rhombohedral NaCrSe2 (R-3m) by revPBE => calculated band gap 0.8 eV
tetragonal Ti3CN2 (I4/mmm) by PBEsol => density of states within about 0.2 eV of the Fermi level 0.343 states/eV per atom
orthorhombic ordered Hf0.5Zr0.5O2 (Cmmm), Cu-for-Zr substitution, 1 out of 4 by r²SCAN (remark: doubtful: the moment doesn't fit the electron count, so bands are partly filled on this k-mesh) => net spin moment of the cell 1.475 μB, largest spin moment on one atom 0.752 μB
trigonal ordered Al0.5Ga1.5NP (P3m1) by PBEsol => bulk modulus 111 GPa
rhombohedral ordered Cd0.6Hg0.4S0.6Se0.4 (R3m), (11-20) facet, 8.6 Å slab by PET-MAD-S 1.6 (machine-learned potential) => surface energy 0.3 J/m2
MoTe2 (Pa-3), (001) surface, 13.5 Å film by PBE (remark: doubtful: the cells may differ in a second way, such as a distortion that only some of them made, so their differences needn't come from the stated change) => work function 4.7 eV; vs experimental value: MoTe2 (2H, P63/mmc): work function = 4.8 eV ((001) face, 300 K, photoelectron spectroscopy)
Ga6Se3Te2S, atomically thin sheet by PBE+D3(BJ) (remark: doubtful) => electron affinity 3.8 eV
orthorhombic KLaTi2O6 (Amm2), P-for-O substitution (site 1 of 3), 16.7% P substitution by PBE => lattice constant a 8.741 Å, lattice constant b 6.259 Å, lattice constant c 6.259 Å, mean distance from the doped site to its 2 nearest neighbours 2.646 Å, change in volume per atom 30.66 %
rhombohedral scandium oxide (R-3c), As-for-O substitution, 1 out of 24 by PBE => net spin moment of the cell 1 μB, largest spin moment on one atom 0.308 μB
BiAsS2I2 (Pmc21) by GLLB-SC => mean electron effective mass 0.36 m_e
tetragonal silver gallium oxide (I-42d) by PBEsol => formation energy -1.2 eV/atom
tetragonal NbSiAs (P4/nmm), (100) facet, 10.4 Å slab by r²SCAN+D3(BJ)-ATM => work function 4.5 eV
ilmenite-type cadmium metastannate by LDA => volume 13 Å³/atom
β-FeB (Pnma), (001) surface, 6.0 Å film by PBE => density of states within about 0.2 eV of the Fermi level 0.627 states/eV per atom, spin polarisation near the Fermi level -38.64 %, largest spin moment on one atom 2.067 μB
β-sodium disulfide (P6_3/mmc), neutral antisite S on the Na sublattice (site 2 of 2), 32-atom simulation cell, Na-rich chemical potentials by r²SCAN => formation energy 5.3 eV
monoclinic ordered Bi2S0.5Se2.5 (C2/m), atomically thin sheet, 1-layer by PET-OMat-S+D3(BJ) (machine-learned potential) => formation energy -0.3 eV/atom
Sn2GeSi (R3m), (11-20) surface, 6.4 Å film, hydrogen-capped by PBEsol => distance between the film's outermost nuclei other than H 4.553 Å, shortest distance between two atoms other than H 2.419 Å
tetragonal LiAl3 (I4/mmm), (100) facet, 12.1 Å slab by PW91 (remark: doubtful: it includes the strain energy of another functional's geometry) => surface energy 0.9 J/m2
Sn2Ge3Se2Te3 (Cm) by PBEsol => shortest distance between two atoms 2.566 Å
zinc-blende Si0.5Ge0.5, (110) facet, H-terminated 3.9 Å slab by LDA => calculated smallest direct gap 2.078 eV
MnP-type palladium monosilicide (Pnma), (010) facet, 5.2 Å slab by PBE (remark: doubtful) => density of states within about 0.2 eV of the Fermi level 0.391 states/eV per atom
rock-salt SrO (Fm-3m), Ba substituting for Sr, 1 in 16 by PBEsol => lattice constant a 5.158 Å, mean distance from the doped site to its 6 nearest neighbours 2.649 Å, change in volume per atom 1.437 %
orthorhombic aluminum thiophosphate (I222) by rev-vdW-DF2 => calculated widest gap near the Fermi level 2.204 eV, calculated gap between filled and empty levels 2.204 eV
monoclinic ScBi2SbTe6 (Cm) by PBE+D3(BJ) => volume 32 Å³/atom